Computed values

Formula  Symmetry  System  Functional  Remark  Volume [Å³/atom]  measured
AuAgSn<sub>4</sub>  P4/mmm  -  PET-OMat-S (machine-learned potential)  -  26  -
Fe<sub>3</sub>Co<sub>2</sub>Ni<sub>5</sub>  P3m1  -  EAM (force field)  -  11  -
Y2Ni3ZnGe4  P-4m2  at 4 GPa  MACE-MPA-0 (machine-learned potential)  -  16  -
SrCuMnGe<sub>2</sub>  F222  I-4m2 order  PET-OMat-S (machine-learned potential)  -  19  -
RuO<sub>2</sub> (ruthenium(IV) oxide)  P4<sub>2</sub>/mnm  -0.5% biaxial strain in the (110) plane  PET-OMAD-S (machine-learned potential)  -  10  unstrained RuO2 (P42/mnm): volume 10.45 Å³/atom (diffraction)
Ti4SiC2N3  R3m  -  PBEsol  -  9  -
PdNiInSb  P4mm  -  r²SCAN  -  18  -
Co<sub>5</sub>RhPt<sub>2</sub>  P3m1  -  PBEsol  -  12  -
TiNiCo2  P4/mmm  -  r²SCAN  doubtful  12  -
AuAl  P2<sub>1</sub>/m  +1% uniaxial strain along [001]  HSE06  -  17  -
Nb<sub>4</sub>B<sub>2</sub>PtSe  P-6m2  -  r²SCAN  -  15  -
A15 V3Pt  Pm-3n  at 1.5 GPa  TM  -  14  V3Pt (Pm-3n) at ambient pressure: volume 13.95 Å³/atom (diffraction)